Calculated properties

r2SCAN meta-GGA gives HgTeO4 in C2/c a calculated band gap of 2.0 eV.
G0W0 from r2SCAN gives Mg2InSbN4 in Pmn2_1, No. 31 (start: r²SCAN) a minimum direct gap from r²SCAN-based G₀W₀ of 2.52 eV and a G₀W₀/r²SCAN gap difference E_g(direct) − E_g(fundamental) of 0.00 eV.
r2SCAN meta-GGA predicts that intermetallic Cs3AuSn4 in Pmmn, No. 59 has a compression modulus of 15 GPa.
r2SCAN meta-GGA predicts that the rubidium palladium oxide Rb3PdO2 in P4_12_12, No. 92 has a compression modulus of 24 GPa.
r2SCAN meta-GGA predicts that CrTiVTe4 in Cm has a compression modulus of 51 GPa.
r2SCANh gives the cesium selenide Cs2Se3 in Cmc2_1, No. 36 a mean atomic volume of 39 Å³/atom. Measurements on it find a volume of 37.86 Å³/atom (diffraction).
r2SCAN meta-GGA gives the (0001) surface of HgGa4Sb4Te in R3m, No. 160 (remark: may be polar) a surface energy σ of 0.4 J/m2.
r2SCAN meta-GGA gives Ra4OF6 in P4_2/nmc, No. 137 a density of 6.60 g/cm^3, a formation energy ΔE_cp relative to the most competing phases of 27 meV atom⁻¹ and an atomisation energy per atom of 5.03 eV atom⁻¹.
HSE06 hybrid DFT predicts that Ag2HgSnSe2S2 in C2 (remark: with a line 95% as strong at 326 cm⁻¹) has a wavenumber of the most intense infrared band calculated with HSE06 of 218 cm^-1.
Boltzmann equation in r2SCAN, with Al's mass set to 87.6 gives Al2Ge2O7 in C2/c, No. 15 (temperature: 300, mass of: Al, mass: 87.6) a relative coherence contribution to the lattice thermal conductivity at 300 K (BTE, r2SCAN, one element's mass changed) of 3.56 %, a 4-phonon to total scattering rate ratio τ_4ph⁻¹/τ_tot⁻¹ for heat-carrying modes with one element's mass rescaled (phonon BTE, r2SCAN, 300 K) of 8.6 %, a phonon mean free path at 50% cumulative lattice thermal conductivity at 300 K (BTE, r2SCAN, one element's mass changed) of 105.9 nm, a BTE-calculated LTC along the a axis at 300 K using r2SCAN with one element assigned a different mass of 11.22 W m⁻¹ K⁻¹, a phonon thermal conductivity along the b axis at T = 300 K from r²SCAN Boltzmann transport calculations with the mass of one atomic species modified of 12.12 W m⁻¹ K⁻¹ and a κ_ph ∥ c (300 K, phonon BTE, DFT-r2SCAN, modified mass for one element) of 11.34 W m⁻¹ K⁻¹.
Boltzmann equation in r2SCAN gives Cu3AsSe2S2 in C2 (remark: without scattering by electrons) a max/min LTC anisotropy at 300 K (DFT-r2SCAN + BTE) of 1.09, a minimum over directions of the lattice thermal conductivity κ_l at 300 K from r2SCAN Boltzmann transport of 3.47 W m⁻¹ K⁻¹ and an orientation-averaged phonon thermal conductivity at 300 K from r²SCAN Boltzmann transport calculations of 3.61 W m⁻¹ K⁻¹.
Boltzmann equation in r2SCAN, with In's mass set to 45 gives hexagonal YInO3 in P6_3cm, No. 185 (temperature: 300, mass of: In, mass: 45.0) a relative coherence contribution to the lattice thermal conductivity at 300 K (BTE, r2SCAN, one element's mass changed) of 5.30 %, a 4-phonon to total scattering rate ratio τ_4ph⁻¹/τ_tot⁻¹ for heat-carrying modes with one element's mass rescaled (phonon BTE, r2SCAN, 300 K) of 2.9 %, a phonon mean free path at 50% cumulative lattice thermal conductivity at 300 K (BTE, r2SCAN, one element's mass changed) of 82.8 nm, a BTE-calculated LTC along the a axis at 300 K using r2SCAN with one element assigned a different mass of 11.57 W m⁻¹ K⁻¹, a phonon thermal conductivity along the b axis at T = 300 K from r²SCAN Boltzmann transport calculations with the mass of one atomic species modified of 11.57 W m⁻¹ K⁻¹ and a κ_ph ∥ c (300 K, phonon BTE, DFT-r2SCAN, modified mass for one element) of 12.20 W m⁻¹ K⁻¹.
r2SCAN+rVV10 predicts that Li2PdGe in F-43m has a density of 5.93 g/cm^3, a formation energy ΔE_cp relative to the most competing phases of -14 meV atom⁻¹, an atomisation energy per atom of 3.47 eV atom⁻¹ and a Fermi-level density of states of 0.33 per eV per atom.
r2SCAN+rVV10 gives LiSiS2 in P2/c a net magnetization of 0.0 Bohr magnetons per atom.
r2SCAN meta-GGA gives the (0 1 1) surface of iron titanium oxide Fe2TiO5 in Cmc2_1, No. 36 (remark: may be polar) a surface energy σ of 1.1 J/m2.
r2SCAN+rVV10 gives Ac2PtSe in R-3m a modulus of rigidity of 28 GPa and a Young modulus of 73 GPa.
r2SCAN meta-GGA predicts that the manganese cobalt germanide MnCo3Ge2 in Pmma, No. 51 has a compression modulus of 170 GPa.
derived from Eliashberg theory (on r2SCAN's linear response, with PBEsol's spin-orbit correction) predicts that HgSb2 in P-3m1 has a depairing critical current density in the clean limit of 12.1 MA/cm².
strained cells' levels (r2SCAN, without spin-orbit coupling) gives the beryllium arsenide BeAs2 in I4_122, No. 98 a conduction-band deformation potential of 2.7 eV.
r2SCAN+rVV10 gives the (3 3 1) surface of luzonite-type In0.25Ga0.75P in P-43m, No. 215 (remark: may be polar) a surface energy σ of 1.2 J/m2.
a model fitted to full electron-phonon transport (PBEsol, on bands fitted to HSE06's) predicts that Na3LaO3 in Pm-3m has a highest direction-averaged electron power factor (PF), modelled by a fit to full matrix elements of 2.5 μW/(cm K²).
r2SCAN+rVV10 gives AgBi2Se3Cl in C2/m, No. 12 a mean atomic volume of 27 Å³/atom. When AgBi2Se3Cl (P21/m) is measured, the volume is 25.25 Å³/atom (diffraction).
r2SCAN+U predicts that Sr(VO)2(PO4)2 in Fdd2, No. 43 has a density of 3.96 g/cm^3 and a formation energy ΔE_cp relative to the most competing phases of -3 meV atom⁻¹.
r2SCAN+rVV10 gives Y2GeO2 in I4/mmm, No. 139 an absolute reflectance anisotropy between polarizations at 633 nm of 70 points.